r2SCAN gives Sr2CaGeO (P4/mmm) an average volume per atom of 24 Å³/atom.

HSE06 gives orthorhombic zirconium tin oxide (ZrSnO4) (Cmmm, No. 65) (at p = 8 GPa) an average volume per atom of 12 Å³/atom.

PBEsol predicts that tetragonal Sc2RuPd intermetallic (P4/mmm, No. 123) has an average volume per atom of 17 Å³/atom.

r2SCAN predicts that orthorhombic cadmium yttrium oxide (CdY2O4) (Cmcm, No. 63) has an average volume per atom of 14 Å³/atom.

PET-OMat-S (machine-learned potential) gives Cd4SSe2Te (P3m1) an average volume per atom of 30 Å³/atom.

r2SCAN predicts that tetragonal sodium zinc aluminum sulfide (NaZn2AlS4) (I-42m, No. 121) has an average volume per atom of 21 Å³/atom.

r2SCAN predicts that MgCd4S2Te3 (R3m) has an average volume per atom of 31 Å³/atom.

r2SCAN predicts that tetragonal iron zirconium silicide (Fe4ZrSi3) (P4/mmm, No. 123) has an average volume per atom of 11 Å³/atom.

WC gives CsCl-type PdIn ((111) in-plane biaxial strain of +1%) an average volume per atom of 17 Å³/atom.

rMS-RPBEl predicts that hexagonal scandium hafnium nitride (ScHfN) (P-6m2, No. 187) has an average volume per atom of 16 Å³/atom.

rev-vdW-DF2 predicts that rhombohedral aluminium selenide (Al2Se3) (R-3m, No. 166) has an average volume per atom of 22 Å³/atom. Experimentally, Al2Se3 (Cc) has a volume of 24.63 Å³/atom (diffraction).

MACE-MPA-0 (machine-learned potential) gives Zr2Sb (I4/mmm) an average volume per atom of 23 Å³/atom.

PET-OMat-S (machine-learned potential) gives tetragonal cadmium mercury zinc telluride (CdHgZn2Te4) (I-4, No. 82) an average volume per atom of 33 Å³/atom.

PET-OMat-S (machine-learned potential) gives rhombohedral elemental bismuth (R-3m, No. 166) (-1.5% [1-100] uniaxial strain) an average volume per atom of 36 Å³/atom. Experimentally, unstrained Bi (R-3m) has a volume of 35.38 Å³/atom (diffraction).

r2SCAN gives Ti2V2Pt (I4/mmm) an average volume per atom of 15 Å³/atom.

EAM (force field) predicts that orthorhombic ZrTiTa2Mo6 intermetallic (Amm2, No. 38) has an average volume per atom of 17 Å³/atom.

LDA predicts that monoclinic IrCu2Al intermetallic (P2/m, No. 10) has an average volume per atom of 12 Å³/atom.

SevenNet-l3i5 (machine-learned potential) predicts that orthorhombic lanthanum monogermanide (LaGe) (Pnma, No. 62) has an average volume per atom of 27 Å³/atom. In the lab, LaGe (Cmcm) shows a volume of 26.46 Å³/atom (diffraction).

PBEsol predicts that In2PbCl6 (R3) has an average volume per atom of 28 Å³/atom.

LDA predicts that ScGeTe (P4/nmm) has an average volume per atom of 21 Å³/atom.

r2SCAN+D3(BJ) gives trigonal aluminium monotelluride (AlTe) (P-3m1, No. 164) an average volume per atom of 31 Å³/atom.

MACE-MPA-0 (machine-learned potential) predicts that orthorhombic lead beryllium sulfide (Pb2BeS3) (Immm, No. 71) has an average volume per atom of 22 Å³/atom.

PBEsol gives rhombohedral BaPdZnGa intermetallic (R3m, No. 160) an average volume per atom of 24 Å³/atom.

PBEsol predicts that Al2PAs (P3m1) (at 2 GPa) has an average volume per atom of 21 Å³/atom.

PBEsol gives orthorhombic ScCoPtAg intermetallic (Pmmm, No. 47) an average volume per atom of 15 Å³/atom.

HSE06 gives B19 VPt (Pmma, No. 51) (+0.8% [010] uniaxial strain) an average volume per atom of 14 Å³/atom. Experimentally, unstrained VPt (P4/mmm) has a volume of 14.08 Å³/atom (diffraction).

PBEsol gives trigonal magnesium mercury selenide (MgHgSe2) (P3m1, No. 156) an average volume per atom of 28 Å³/atom.

CHGNet 0.3.0 (machine-learned potential) predicts that Pt4AgTiCu4 (Pmmm) has an average volume per atom of 14 Å³/atom.

PET-OMat-S+D3(BJ) (machine-learned potential) predicts that MgGeO3 (Pmma) has an average volume per atom of 12 Å³/atom. Experimentally, MgGeO3 (C2/c) has a volume of 10.88 Å³/atom (293 K, diffraction).

r2SCAN+D4 gives zinc-blende SrO (F-43m) an average volume per atom of 22 Å³/atom. As measured, SrO (Fm-3m) has a volume of 17.18 Å³/atom (diffraction).

PBEsol predicts that NbCoNiAl (F-43m) (at 3 GPa) has an average volume per atom of 13 Å³/atom.

r2SCAN+rVV10+SOC gives hexagonal molybdenum dinitride (MoN2) (P-6m2, No. 187) an average volume per atom of 9 Å³/atom.